Simulation summary

1. monoclinic MnNb$_2$O$_6$ (manganese niobate) (C2/m): r²SCAN50 total magnetic moment per atom 0.56 μB per atom
2. tetragonal InTi$_3$Ag$_2$ (P4/mmm): r2SCAN meta-GGA (remark: doubtful) total magnetic moment per atom 0.56 μB per atom
3. orthorhombic MnWB$_4$ (Immm): HISS total magnetic moment per atom 0.82 μB per atom
4. RuLaBa$_2$O$_6$ (R$\bar{3}$, rhombohedral), +2% uniaxial strain along [11-20], other dimensions held: optB88-vdW (remark: not the ground state) total magnetic moment per atom 0.30 μB per atom
5. tetragonal FeP (iron monophosphide) (I4$_1$md): DFT (PBEsol) total magnetic moment per atom 0.56 μB per atom
6. tetragonal EuSc2O4I (P4/mmm, No. 123): HSE06 hybrid DFT total magnetic moment per atom 0.75 μB per atom
7. V2CrS6 (P-31m): DFT-LDA total magnetic moment per atom 0.15 μB per atom
8. rhombohedral NiMoF$_6$ (R-3): DFT-LDA (remark: doubtful: it relaxed to a cell whose proportions differ from the given one's by over 8%) total magnetic moment per atom 0.00 μB per atom
9. monoclinic BaSr$_2$NiO$_4$ (C2/c), under 2.5 GPa pressure: r2SCAN meta-GGA total magnetic moment per atom 0.25 μB per atom
10. MoFe2Si (I4/mmm): DFT (PBEsol) total magnetic moment per atom 0.44 μB per atom
11. rhombohedral NaRuF6 (R-3, No. 148): r²SCAN+rVV10 total magnetic moment per atom 0.38 μB per atom
12. tetragonal Cr$_2$CoAl$_3$ (P4/mmm): DFT (PBEsol) (remark: not the ground state) total magnetic moment per atom 0.80 μB per atom
13. triclinic MnTiF$_6$ (manganese hexafluorotitanate) (P-1): r2SCAN meta-GGA total magnetic moment per atom 0.00 μB per atom
14. orthorhombic Zr$_2$Hf$_2$CoIrSi$_4$ (C222): r2SCAN meta-GGA total magnetic moment per atom 0.17 μB per atom
15. cubic Sr$_2$RuInO$_6$ (Fm-3m): SCAN+rVV10 (remark: not the ground state) total magnetic moment per atom 0.30 μB per atom
16. L12 Fe$_3$Ga, -1% (001) biaxial strain: r2SCAN meta-GGA total magnetic moment per atom 1.81 μB per atom
17. L12 CrNi3 (Pm-3m), -1% uniaxial strain along [001]: WC total magnetic moment per atom 0.55 μB per atom
18. HfVP (P-62m): HSE06 hybrid DFT total magnetic moment per atom 0.49 μB per atom
19. tetragonal CoPt$_4$Ni (P4/mmm), uniaxial strain ε = +2.25% along [100]: HISS total magnetic moment per atom 0.77 μB per atom
20. tetragonal Cs$_2$MoOF$_5$ (I4mm), -3.6% (001) biaxial strain: r2SCAN meta-GGA total magnetic moment per atom 0.11 μB per atom
21. orthorhombic Al$_2$CoRh$_3$Ni$_2$ (Fmmm): DFT (PBEsol) total magnetic moment per atom 0.29 μB per atom
22. Ba3Ti2S6 (I4/mmm): rev-vdW-DF2 total magnetic moment per atom 0.04 μB per atom
23. hexagonal RbVI$_3$ (P6$_3$/mmc): HSE06 hybrid DFT (remark: not the ground state) total magnetic moment per atom 0.60 μB per atom
24. tetragonal CrMn$_2$Ni (P4/mmm): optPBE-vdW (remark: doubtful) total magnetic moment per atom 1.08 μB per atom
25. TaVCo2Sb2 (P-4m2): rSCAN total magnetic moment per atom 0.33 μB per atom
26. orthorhombic FeNi$_4$ (Immm): DFT (PBEsol) total magnetic moment per atom 1.02 μB per atom [experiment: Fe0.2Ni0.8 (alloy, Fm-3m): saturation moment per atom 1.03 μB (magnetisation)]
27. tetragonal Ba$_2$FeO$_2$F$_2$ (I4/mmm), keeping the Sr$_2$FeO$_2$F$_2$ lattice: PBEsol+SOC total magnetic moment per atom 0.46 μB per atom
28. rhombohedral NiSnF$_6$ (R-3), uniaxial strain ε = -2% along [0001]: HSE06 hybrid DFT total magnetic moment per atom 0.25 μB per atom
29. EuMoCoP2 (I-4m2): LDA+U total magnetic moment per atom 1.41 μB per atom
30. Cr2MoRh6Pt3 (C2/m): BLYP total magnetic moment per atom 0.37 μB per atom
31. rhombohedral CsErS$_2$ (R-3m), (0001)-plane biaxial strain: +2.4%, cell clamped out of plane: PBEsol+SOC total magnetic moment per atom 0.72 μB per atom
32. tetragonal Gd$_2$YAg$_2$Al (I4mm): r2SCAN meta-GGA total magnetic moment per atom 2.46 μB per atom